Calculated properties

compound, symmetry, case, theory, volume [Å³ per atom], experimental value
Ge3Si8C, Cm, -1.5% uniaxial strain along [100], r²SCAN, 19.7, -
CoPtGeSi, "P2_1/m, monoclinic", -, GGA-PBEsol, 13.7, -
Ruddlesden-Popper TiSr2O4, -, "(110) biaxial strain, ε = -1%", GGA-PBE, 13.8, unstrained TiSr2O4 (I4/mmm): volume = 13.58 Å³/atom (diffraction)
GaAl, R-3m, -1.5% biaxial strain in the (10-10) plane, MACE-MPA-0 (machine-learned potential), 17.1, -
6H-SiC, "P6_3mc, hexagonal", -, PET-OMat-S (machine-learned potential), 10.5, "volume = 10.36 Å³/atom (6-layer polytype, diffraction)"
GaTlSe2, "I4/mcm, tetragonal", -, GGA-PBE, 27.6, volume = 26.01 Å³/atom (diffraction)
SnCoFeMn, "F-43m, cubic", -, GGA-PBEsol, 12.7, -
L12 Fe3Ge, -, -, SCAN, 12.1, Fe3Ge (P63/mmc): volume = 12.21 Å³/atom (diffraction)